Simulation summary

r2SCAN run on Ge3Mo5Si3Ti5 [Cm] finished: density of states within about 0.4 eV of the Fermi level = 0.529 states/eV per atom
r2SCAN run on LaCu2Zn10 [P-1], neutral Cu vacancy, 26-atom cell finished: density of states within about 0.4 eV of the Fermi level = 0.355 states/eV per atom
sX-LDA run on BaZnOS [Pca21], (110) surface, 10.2 Å film finished: computed band gap = 2.7 eV; vs experiment: bulk BaZnOS (Cmcm): band gap = 3.9 eV (powder, diffuse reflectance)
PBEsol run on BaSr3Zn2 [C2/m], (110) surface, 8.6 Å film finished: surface energy = 0.5 J/m2
r2SCAN run on Ni6RhZr2(001) surface [C2/m], film thickness 12.0 Å finished: surface energy = 2.4 J/m2
r2SCAN run on Au2Nb [P6/mmm], Co on the Nb site, 1 of 9 replaced (remark: doubtful) finished: net spin moment of the cell = 2.608 μB
vdW-DF3-opt1 run on Pd2Pt5Zn [Pbam], Ag on the Pd site, 1 of 8 replaced finished: density of states within about 0.4 eV of the Fermi level = 1.077 states/eV per atom
v2-sregTM run on GePdTi(11-20) surface [P63mc], film thickness 8.4 Å finished: density of states within about 0.2 eV of the Fermi level = 0.709 states/eV per atom
PBEsol run on GaIrRhZn(110) surface [F-43m], film thickness 6.3 Å finished: density of states within about 0.2 eV of the Fermi level = 0.577 states/eV per atom
PBEsol run on Co3VZr2 [P63/mmc] finished: bulk modulus = 191 GPa
PBEsol run on Au4Ba2MgSi3 [P-4m2], Al on the Si site (4-fold site), 1 of 12 replaced finished: density of states within about 0.4 eV of the Fermi level = 0.436 states/eV per atom
vdW-DF3-opt1 run on ordered Hf0.8Ti0.2S0.2Se1.8 [Cm] finished: energy of formation = -1.4 eV/atom
GAM run on C4Si2Ti5W [P3m1], neutral missing Si atom (next to 3 Ti and 3 W), cell size N_atoms = 48 finished: density of states within about 0.4 eV of the Fermi level = 0.351 states/eV per atom
mBEEF run on Ag3Te [P63/mmc], (0001) surface, 9.5 Å film finished: work function = 4.3 eV
r2SCAN+D3(BJ)-ATM run on HgSeTe2Zn2 [P3m1], Al on the Zn site (site 2 of 4), 1 of 12 replaced finished: computed gap between filled and empty levels = 0.000 eV
PBEsol run on CeIrAlH2 [P63/mmc], F substituting for H, 1 in 12 finished: substitution energy = -2.3 eV